Calculated properties

PdNi4, (110) thin film, about 8 Å thick ({210} on the underlying cubic axes), with Fe for the outermost Ni by r²SCAN => calculated band gap 0.0 eV
CeAu4Zn2(100) surface [I4/mmm], 3.5 Å film by HSE06 => calculated band gap 0.0 eV
In3Ga3SeTe5 [Cm] by PBEsol+D3(BJ) => calculated band gap 0.7 eV
Sc3NiZn2 [P4/mmm] by HISS => calculated band gap 0.0 eV
CsRbCd2P2 [C2/m] by N12-SX => calculated band gap 1.0 eV
ScHf4Zn5(110) surface [P4/mmm], 9.2 Å film by r²SCAN => calculated band gap 0.0 eV
MgAc2O4 [I4/mmm], (100) surface, 5.9 Å film by r2SCAN+D4 => calculated band gap 1.7 eV
TaPtS2Se2 [Cm], free-standing 2D crystal, 2 layers by HSE12s => calculated band gap 0.0 eV
Y2Mo2Ge2C, (100) thin film, about 9 Å thick (on the ordered crystal's own axes), with W for the outermost Mo by PBEsol => calculated band gap 0.0 eV
CaPd3Au2(0001) surface [R-3m], 21.0 Å film by PBEsol => calculated band gap 0.0 eV
NbRhAl2(110) surface [P4/mmm], 10.4 Å film by r2SCAN+D3(BJ)-ATM => calculated band gap 0.0 eV
cesium hexafluoroiodate(V) [R-3] by HSE06 => calculated band gap 5.4 eV
Mo2Zn(10-10) surface [P-3m1], 19.1 Å film by HSE06 => calculated band gap 0.0 eV
Zr2TiGa2(100) surface [P4/mbm], 10.5 Å film by HSE06 => calculated band gap 0.0 eV
Sc2CuAg3 [P4mm] by HSE06 => calculated band gap 0.0 eV
Ti2Nb3N5 [C2/m], (010) surface, 4.3 Å film by HSE06 => calculated band gap 0.0 eV
Sc4SnC2Se(11-20) surface [P-6m2], 5.1 Å film by HSE06 => calculated band gap 0.6 eV
orthorhombic gadolinium manganite by r²SCAN (remark: not the ground state) => calculated band gap 0.0 eV; vs experiment: band gap = 1.2 eV (UV-visible absorption)
RbAgF2 [R-3m], (10-10) surface, 11.8 Å film by HSE06 => calculated band gap 2.3 eV
SrNi2Si2(101) surface [I4/mmm], 11.2 Å film by r²SCAN => calculated band gap 0.0 eV
AgCu2, (11-20) thin film, about 8 Å thick ({211} on the underlying cubic axes), with Rh for the outermost Ag by HSE06 => calculated band gap 0.0 eV
LiNbCoAl [F-43m] by GW (G0W0@PBEsol) => calculated band gap 0.7 eV
Ta5Ru6Cu(001) surface [Immm], 6.6 Å film by HSE06 => calculated band gap 0.0 eV
TiAg5 [P4/mmm] by PBEsol => calculated band gap 0.0 eV
LaTlI [P-3m1], free-standing 2D crystal, 1 layer by HSEsol => calculated band gap 0.7 eV
Mg4Ni3Cu [C2/m] by HSE12 => calculated band gap 0.0 eV
BiInSb2Se6 [Cm], free-standing 2D crystal, 2 layers by SCAN+rVV10 => calculated band gap 0.7 eV
Cs2MgBr2Cl2 [I4/mmm] by LDA => calculated band gap 4.3 eV
zircon scandium vanadate(110) surface, 12.0 Å film by r2SCAN+D3(BJ)-ATM => calculated band gap 2.9 eV; vs experiment: bulk ScVO4 (I41/amd): optical gap = 3.49 eV (77 K, lowest band of the luminescence excitation spectrum)
ScHfIr2 [Cmmm] by HSE06 => calculated band gap 0.0 eV
FeCo3(11-20) surface [R-3m], 3.7 Å film by HSE06 => calculated band gap 0.0 eV
Ni2SnSb, (010) film, about 10 Å thick (on the ordered crystal's own axes), with Ge for the outermost Sn by HISS => calculated band gap 0.0 eV